compound; space group; case; theory; remark; result; experiment
Ca4BiTe2Br; No. 139; under 1.5 GPa pressure; PBEsol; -; average volume per atom 29.8 Å³ per atom; -
MgPb4Se2Te3; R3m; -; PET-OMat-S (machine-learned potential); without LO-TO splitting; highest-frequency Γ mode without LO–TO splitting 229 cm-1; -
Ir2PtCuAl2; C2; -; SOGGA11; -; ΔEf -0.53 eV/atom; -
γ-GaSe; No. 160; -2% uniaxial strain parallel to [1-100]; HSE06+D3; -; average volume per atom 24.8 Å³ per atom; unstrained GaSe (P63/mmc): volume 24.24 Å³/atom (diffraction)